We ran r2SCAN on Fr3TeF8 in I-42m and found that its cell volume per atom is 21.0 Å^3/atom.

We ran r2SCAN on Ca₂Pd₂Pt₂As₃ in I-4m2, tetragonal and found that its cell volume per atom is 19.7 Å^3/atom.

When Na₄Pu₃HfTe₈ in R-3m, rhombohedral is calculated with r²SCAN+rVV10, the cell volume per atom is 31.4 Å^3/atom.

We ran r²SCAN+U+rVV10 on CsMnBr₂Cl in P4/mmm, tetragonal and found that its cell volume per atom is 29.5 Å^3/atom.

We ran r²SCAN+rVV10 on Li₄HI₅ in Cm, monoclinic and found that its cell volume per atom is 31.2 Å^3/atom.

When HfPd12Al3 in P4/mmm is calculated with r2SCAN, the cell volume per atom is 14.8 Å^3/atom.

We ran r2SCAN on KMnCuAs₂ in I-4m2, tetragonal and found that its cell volume per atom is 22.0 Å^3/atom.

When Sr₈PdAu₂ in C2/m, monoclinic is calculated with r2SCAN, the cell volume per atom is 42.2 Å^3/atom.

We ran r2SCAN on CaBi2PtO6 in R3 and found that its cell volume per atom is 14.2 Å^3/atom.

When NaBi₃O₄Br₂ in Amm2, orthorhombic is calculated with r2SCAN, the cell volume per atom is 19.7 Å^3/atom.

We ran r2SCAN on MgPd₅Bi in P4/mmm, tetragonal and found that its cell volume per atom is 17.4 Å^3/atom.

We ran r²SCAN+rVV10 on RbPtPaSe₃ in Cmcm, orthorhombic and found that its cell volume per atom is 26.6 Å^3/atom.

When Rb3RuH7 in Fmm2 is calculated with r2SCAN, the cell volume per atom is 15.4 Å^3/atom.

When Rb₃CaAs₂O₆ in P-3m1, trigonal is calculated with r2SCAN, the cell volume per atom is 19.2 Å^3/atom.

We ran r2SCAN on Mn₂Co in C2/m, monoclinic and found that its cell volume per atom is 12.6 Å^3/atom.

We ran r²SCAN+rVV10 on SnN₂F₄ in P-1, triclinic and found that its cell volume per atom is 15.6 Å^3/atom.

We ran r2SCAN on PbMg6O8 in Fm-3m and found that its cell volume per atom is 10.7 Å^3/atom.

We ran r²SCAN+U on AgCdFeF₆ in P4₂nm, tetragonal and found that its cell volume per atom is 14.5 Å^3/atom.

When Y2Ir3GaSi4 in P-4m2 is calculated with r2SCAN, the cell volume per atom is 16.8 Å^3/atom.

When LaMgAg2Al in I-4m2 is calculated with r2SCAN, the cell volume per atom is 22.7 Å^3/atom.

When C₃₂H₃₀N₆O₆V₂ in P-1, triclinic is calculated with r²SCAN+rVV10, the cell volume per atom is 9.4 Å^3/atom.

We ran r²SCAN+rVV10 on AgPd₃Te₆ in R3, rhombohedral and found that its cell volume per atom is 25.1 Å^3/atom.

We ran r2SCAN on La₂MnNiGe₄ in Amm2, orthorhombic and found that its cell volume per atom is 20.4 Å^3/atom.

When Mn5Si3-type Zr₅Si₃ in P6₃/mcm, hexagonal is calculated with r2SCAN, the cell volume per atom is 19.3 Å^3/atom. Experiment gives Zr5Si3 (P63/mcm) a volume of 18.71 Å³/atom (diffraction).

We ran r2SCAN on Mg3Cu2 in P4/mbm and found that its cell volume per atom is 16.9 Å^3/atom.

When Zr₂Cr₃₀P₁₉ in P-6, hexagonal is calculated with r2SCAN, the cell volume per atom is 12.8 Å^3/atom.

We ran r2SCAN on La₃CoGa₁₀ in Pmmm, orthorhombic and found that its cell volume per atom is 20.4 Å^3/atom.

We ran r2SCAN on BaF₄ in R-3m, rhombohedral and found that its cell volume per atom is 14.1 Å^3/atom.

When Cu2AlF6 in Pnnm is calculated with r2SCAN, the cell volume per atom is 12.2 Å^3/atom.

When MgIrIn₄ in I4/mcm, tetragonal is calculated with r2SCAN, the cell volume per atom is 21.7 Å^3/atom.

We ran r2SCAN on LaMg2Ga2 in P4/mmm and found that its cell volume per atom is 23.1 Å^3/atom.

We ran r2SCAN on Fe₆CoPt in R-3m, rhombohedral and found that its cell volume per atom is 12.2 Å^3/atom.